When a NbPd2(010) slab (space group Immm, #71) (9.8 Å film) is calculated with PET-OMAD-S (machine-learned potential), the E_surf is 2.4 J/m2.
We ran r2SCAN on a Cu3Au-type CrPt3(311) slab (7.0 Å film) and found that its magnetic moment is 0.8 μB per atom.
When a MgCd2Se3(010) slab (space group Imm2, #44) (6.4 Å film) is calculated with PET-OMat-S (machine-learned potential), the E_surf is 0.3 J/m2.
When P substituting for Te (site 2 of 3) in Ba2GaTe4 (space group P21/m) (1 in 16) is calculated with HSE06 (remark: doubtful: the k-mesh, or the interpolation on it, may be too coarse), the substitutional energy is 2.2 eV.
We ran HISS on a Sb atom occupying a Nb lattice site in Cr3Si-type Nb3Si (1 in 24) and found that its DOS within ~0.4 eV of EF is 0.564 states/eV per atom.
We ran r2SCAN on Cu2HgSiSe2Te2 (space group Fmm2, #42) and found that its V/N is 25 Å³/atom.
When a Lu atom occupying a Sc lattice site (12-fold site) in Sc3Zn9Al2 (space group C2/m, #12) (1 in 6) is calculated with r²SCAN+rVV10+SOC (remark: doubtful: it includes the strain energy of another functional's geometry), the substitutional energy is -0.1 eV.
When a (001) film of In6GaBi2 (about 8 Å thick (on the ordered crystal's own axes)) is calculated with HSE06, the theoretical band-gap energy is 0.0 eV.
We ran HSE06+D3(BJ) on ordered WTe1.75S0.25 (space group Pm, #6) and found that its formation enthalpy is -0.2 eV atom⁻¹.
When the (100) surface of Ti6RhCu (space group I4/mmm) (10.6 Å film) is calculated with HISS, the work function is 4.1 eV.
When Ni2Co4PdPt (space group Pm) is calculated with PBEsol+DMFT, the largest persistent d-electron local moment in the paramagnet is 1.119 μB, the largest instantaneous d-shell moment m_inst is 1.739 μB and the mass enhancement m*/m is 2.465.
We ran mBEEF on SrMgO2 (space group P3121, #152) (remark: doubtful) and found that its directional harmonic mean hole mass ⟨1/mh*⟩⁻¹ is 3.523 m₀.
When SrIrPdGa2 (space group P4/nmm) is calculated with TM (remark: doubtful: it includes the strain energy of another functional's geometry), the formation enthalpy is -0.6 eV atom⁻¹.
When Hf4Zr3Ti3CuRh (space group R3m, #160) is calculated with r2SCAN, the DOS within ~0.4 eV of EF is 1.128 states/eV per atom.
We ran r2SCAN on the (010) surface of Ca2YAu2AgIn3 (space group Amm2) (13.5 Å film) and found that its work function is 3.2 eV.
When a Sb atom occupying a Pt lattice site (site 1 of 2) in TiSn2Pt2Se10 (space group P3m1, #156) (1 in 6) is calculated with GAM, the theoretical electronic gap between occupied and empty levels is 0.000 eV.
We ran HSEsol on a Rh atom occupying an Al lattice site in NiAs-type AlP (space group P63/mmc, #194) (1 in 24) and found that its DOS within ~0.4 eV of EF is 0.094 states/eV per atom.
We ran r2SCAN on the (11-20) surface of Mn2IrN (space group P-6m2) (9.2 Å film) (remark: doubtful: the cells may be in different spin or electronic states, so their differences needn't come from the stated change) and found that its E_surf is 1.6 J/m2.
We ran BEEF-vdW on Sr5CaO6 (space group C2/m) and found that its theoretical widest DOS gap near the Fermi level EF is 3.499 eV and its theoretical electronic gap between occupied and empty levels is 3.499 eV.
When a Cs2KNiF6(110) slab (space group Fm-3m, #225) (9.4 Å film) is calculated with HSE06 (remark: doubtful), the conduction band minimum below the vacuum level is 5.9 eV.
We ran r²SCAN+rVV10 on RuIrO4 (space group I41md, #109) and found that its V/N is 10 Å³/atom.
We ran r²SCAN+D3(BJ)-ATM on a Bi atom occupying a Ca lattice site in SrCa2As2 (space group P-3m1, #164) (1 in 12) (remark: doubtful: the moment doesn't fit the electron count, so bands are partly filled on this k-mesh) and found that its net spin magnetic moment per cell is 0.778 μB and its max. atomic spin moment ms is 0.146 μB.
When PtSbAs (space group P21/c, #14) is calculated with PBEsol, the formation enthalpy is -0.5 eV atom⁻¹.
When Ca4Ni4OF23 (space group P1) is calculated with HSE06, the theoretical widest DOS gap near the Fermi level EF is 3.133 eV, the theoretical electronic gap between occupied and empty levels is 3.133 eV and the max. atomic spin moment ms is 0.933 μB.
We ran LDA on Rh2NiGa3 (space group P4/mmm) and found that its DOS within ~0.4 eV of EF is 0.464 states/eV per atom.
We ran PET-MAD-S 1.6 (machine-learned potential) on the neutral Sn vacancy (site 2 of 2) in CaSn3Se4 (space group Cmmm, #65) (32-atom cell, from the pure elements) and found that its ΔEf is 0.6 eV.
We ran r²SCAN+D3(BJ) on a Cu8P(100) slab (space group I4/mmm, #139) (11.3 Å film) and found that its E_surf is 2.1 J/m2.
When Ta4SbS7 (space group C2/m, #12) (close pair) is calculated with HSE06+D3(BJ) (remark: doubtful: it includes the strain energy of another functional's geometry), the defect–defect interaction energy (negative if attractive) is -0.246 eV.
We ran PBEsol on Cs2AgVS4 (space group Fddd, #70) and found that its a-axis lattice constant is 5.720 angstrom, its unit-cell edge length b is 13.95 angstrom and its c lattice constant is 23.97 angstrom. Experiment gives it a = 5.846, b = 13.943, c = 24.241 Å (diffraction, on the paper's own axes).
When NbVC (space group P3m1, #156) is calculated with r2SCAN, the DOS within ~0.4 eV of EF is 0.527 states/eV per atom.
When an Ag atom occupying a Cu lattice site in SrPt2CuGa (space group I-4m2, #119) (1 in 5) is calculated with r²SCAN+D3(BJ)+SOC, the DOS within ~0.4 eV of EF is 0.414 states/eV per atom.
When Au substituting for Cu (site 1 of 2) in Ag3Cu4 (space group R3) (1 in 16) is calculated with PBEsol, the substitutional energy is -0.3 eV.